First-principles data

cubic BAs [F-43m], on the lattice of BP
functional: PBE0
calculated band gap: 2.42 eV
measured: unstrained BAs (zincblende, F-43m): band gap = 1.82 eV

cubic ZrW2 [Fd-3m]
functional: DFT-PBE
volume: 18.7 Å³ per atom
measured: volume = 18.51 Å³/atom (diffraction)

orthorhombic W2CSi [Pmm2]
functional: DFT (LDA)
energy of formation: 0.07 eV per atom

tetragonal ScInN2 [P-4m2], -1.2% uniaxial strain along [001]
functional: PET-MAD-S 1.6 (machine-learned potential)
mean lattice thermal conductivity at 300 K: 62.13 W/(m K)
lattice thermal conductivity across the c axis at 300 K: 70.43 W/(m K)
lattice thermal conductivity along the c axis at 300 K: 45.52 W/(m K)
mean lattice thermal conductivity at 300 K with a single isotope of each element: 62.47 W/(m K)